First-principles data

r²SCAN run on Ag2CuMo in I4/mmm, #139 finished: theoretical band gap = 0.0 eV
MS2 run on AlCTi2 MAX phase finished: volume = 14 Å³ per atom
r²SCAN run on epsilon-Bi2O3 finished: energy of formation = -1.3 eV per atom [measured: Bi2O3 (P21/c): formation enthalpy -573.9 kJ/mol, or -1.19 eV/atom]
r2SCAN+D3(BJ) run on BS in Fmm2 finished: theoretical band gap = 2.2 eV [measured: BS (rhombohedral (r-BS), R-3m): optical gap 3.1 eV (powder, absorption onset at 400 nm, p-type, UV-vis absorption)]
TM run on CoGaNiZr in Imm2, #44 finished: density of states within about 0.4 eV of the Fermi level = 0.493 states/eV per atom, spin polarisation near the Fermi level = -8.37 %, largest spin moment on one atom = 1.252 μB
SG4 run on Ag2GeHgTe4 in I-4, #82, +1.5% (001) biaxial strain, out-of-plane dimension fixed finished: lowest optical phonon at the zone centre (negative if imaginary) = 23.49 cm⁻¹
GGA-PBEsol run on AgAl3Cu4 in P3m1, #156 finished: elastic constant C33 = 185.0 GPa, elastic constant C44 = 28.48 GPa, Poisson's ratio (Hill average) = 0.372, longitudinal speed of sound in a polycrystal = 4.969 km/s, transverse speed of sound in a polycrystal = 2.243 km/s, elastic Debye temperature = 315.1 K
PET-OMat-S (machine-learned potential) run on C2GaInMn6 in Fm-3m, #225, uniaxially strained by +2% along [001], zero transverse strain finished: lowest optical phonon at the zone centre (negative if imaginary) = 114.0 cm⁻¹
r²SCAN run on LiLu2O6Ta in P2_1/c, #14 finished: volume = 12 Å³ per atom
PET-OMat-S (machine-learned potential) run on CoMnNi4 in Pmm2, #25, 10 GPa finished: volume = 10 Å³ per atom
BEEF-vdW run on CCoY in P4_2/mmc, #131 finished: net moment = 0.2 μB per atom
GGA-PBEsol run on SrCaLa4In2N2 in I4/mmm finished: volume = 26 Å³ per atom
PBEsol+DMFT run on GeIrRu in P-62m, #189 finished: largest lasting moment of a d shell in the paramagnet = 0.278 μB, largest instantaneous moment of a d shell = 1.542 μB, mass enhancement of the quasiparticles = 1.228
r2SCAN+D3(BJ) run on wurtzite TeZn, uniaxial strain ε = +1.5% along [0001] finished: theoretical band gap = 1.9 eV [measured: TeZn (P63mc): band gap 2.3 eV (nanostructure, micro-photoluminescence of single nanowires at room temperature)]
GGA-PBEsol run on Ag2B2SeTe3 in C2, #5 finished: hole mass (harmonic mean over directions) = 0.189 m_e
GGA-PBEsol run on AgNi4 in Immm, #71 (remark: doubtful: it relaxed to a cell whose proportions differ from the given one's by over 8%) finished: net moment = 0.5 μB per atom